Simulation summary

Compound	Symmetry	Case	Method	Remark	Result	experiment
BeSe2	Pnnm	-	DFT-PBEsol	-	cell volume per atom 17.3 Å3/atom	-
CoAl₅	P-62m	-	PBEsol+DMFT	-	largest long-lived d-shell local moment in the paramagnetic state 0.209 μB; instantaneous d-shell moment (maximum over sites) 1.402 μB; quasiparticle mass enhancement 1.196	-
CuBiO2	P63/mmc	-	DFT-HSE06	-	strong-absorption onset (α = 10 μm⁻¹) 3.282 eV; 589 nm reflectivity 16.32 %; index of refraction at 589 nm 2.356; extinction coefficient at 589 nm 0.000; index of refraction at 193 nm 2.151; extinction coefficient at 193 nm 1.387	-
MgSr₂PdO₅	Immm	-	PBEsol+DMFT	-	largest long-lived d-shell local moment in the paramagnetic state 0.008 μB; instantaneous d-shell moment (maximum over sites) 1.097 μB	-
RuIr8	I4/mmm	-	PBEsol+DMFT	-	largest long-lived d-shell local moment in the paramagnetic state 0.119 μB; instantaneous d-shell moment (maximum over sites) 1.569 μB; quasiparticle mass enhancement 1.027	-
PdZrF₆	I4/m	using the CuZrF₆ cell parameters	DFT-r2SCAN	-	calculated energy band gap 0.00 eV	-
Co₅AgAl₆	Cmmm	-	PET-OMat-S (machine-learned potential)	-	Voigt–Reuss–Hill shear modulus 58.70 GPa; Young's modulus (Voigt–Reuss–Hill average) 156.2 GPa; Poisson's ratio (Voigt–Reuss–Hill average) 0.330; polycrystalline longitudinal elastic wave velocity vl 6.067 km s⁻¹; speed of sound (shear waves, polycrystal) 3.053 km s⁻¹; elastic Debye temperature θD 440.4 K	-
ordered Hg₀.₄Zn₀.₆Se₀.₈Te₀.₂	R3m	-	Stillinger-Weber (force field)	-	frequency of the lowest Γ-point optical mode (negative values denote imaginary frequencies) 31.02 cm⁻¹	-
Ti₄CoNi₃Si₄	Pm	-4.5% strain along the [010] axis, no transverse cell relaxation	DFT-r2SCAN	-	calculated energy band gap 0.00 eV	-
Ag₂SbAlTe₄	C2	-	r²SCAN0	-	calculated Eg^dir 2.100 eV	-
IrRuNi4Al6	I4mm	-	PET-OMat-S (machine-learned potential)	-	cell volume per atom 12.6 Å3/atom	-
CdAl2O4	Imma	on the lattice of CdFe2O4	DFT-PBEsol	-	speed of sound (shear waves, polycrystal) 3.923 km s⁻¹; elastic Debye temperature θD 579.0 K	-
tetragonal cesium tin bromide	-	using the CsPbBr₃ cell parameters	DFT-PBEsol	-	optical transition energy (median) 3.729 eV	-
ordered IrGa₀.₂Al₀.₈	P4/mmm	+4.5% shear deformation between [110] and [001]	DFT-HSE06	-	DOS within ~0.2 eV of EF 0.172 states/eV per atom; total energy per atom referenced to zero strain 11.30 meV/atom; shear stress τ 5.974 GPa	-
BeHg₂Zn₂Se₅	R3m	-	PET-OMat-S (machine-learned potential)	without LO-TO splitting	top zone-centre optical mode 510 cm⁻¹	-
Ti₃Co₅Al₂	P4/mmm	(001) biaxial strain, ε = -1.2%	DFT-PBEsol	-	cell volume per atom 12.0 Å3/atom	-
C₄HN₅	P2₁/c	-	r²SCAN+rVV10	-	cell volume per atom 12.1 Å3/atom	volume 12.52 Å³/atom (110 K, diffraction)
PbAl₂HfO₆	Amm2	-	vdW-DF-cx	-	E_form -2.85 eV/atom	-
Li2SrCrO4	I-42m	-	DFT-HSE06	-	cell volume per atom 11.7 Å3/atom	-
Zr₂SnS₃Se₃	P3m1	-	DFT (LDA)	doubtful: it includes the strain energy of another functional's geometry	E_form -1.21 eV/atom	-
rhombohedral polonium	-	-	DFT (LDA)	doubtful	cell volume per atom 35.9 Å3/atom	volume 36.61 Å³/atom (diffraction)
NbTa2W8	C2/m	-	HISS	-	cell volume per atom 16.2 Å3/atom	-
Ti₂CuAl	P2₁/m	-1.2% strain applied along the [100] axis	DFT-r2SCAN	-	cell volume per atom 15.1 Å3/atom	-
Cs2InBiI6	Fm-3m	+1.5% biaxial strain in the (111) plane	GW (G0W0 from r²SCAN)	-	calculated energy band gap 1.28 eV	-
gamma′-TiCo₃	-	(110) biaxial strain, ε∥ = +3%, ε⊥ = 0	DFT-PBEsol	-	average nearest-neighbour interatomic distance 2.514 angstrom; minimum first-shell distance around Ti 2.514 angstrom; maximum distance from Ti to its first-shell neighbors 2.590 angstrom	-
Co4Pt3	I4/mmm	-	r²SCAN+SOC	-	magnetization M 1.25 Bohr magnetons per atom	-
Li2BeSnSe4	I-4	at 1 GPa	rev-vdW-DF2	-	me* 0.30 m₀	-
Rh₇Ag	Fm-3m	(001) biaxial strain, ε∥ = +2.4%, ε⊥ = 0	HSEsol	-	calculated energy band gap 0.00 eV	-
ordered AlP₀.₅As₀.₅	P-4m2	-	rev-vdW-DF2	-	calculated Eg^dir 1.511 eV	-
CaSiF6	R-3	-	PET-MAD-S 1.6 (machine-learned potential)	-	E_form -3.78 eV/atom	CaSiF6 (tetragonal): formation enthalpy -2824 kJ/mol, or -3.659 eV/atom (298.15 K)
C₅FeO₅	C2/c	at 2 GPa	HSE06+D3	-	calculated Eg^dir 4.823 eV	-
BaMgIn₃	I-4m2	+1.5% strain along the [100] axis, no transverse cell relaxation	SevenNet-0 (machine-learned potential)	-	total energy per atom referenced to zero strain 1.064 meV/atom; applied uniaxial stress (σ > 0 for tension) 0.700 GPa	-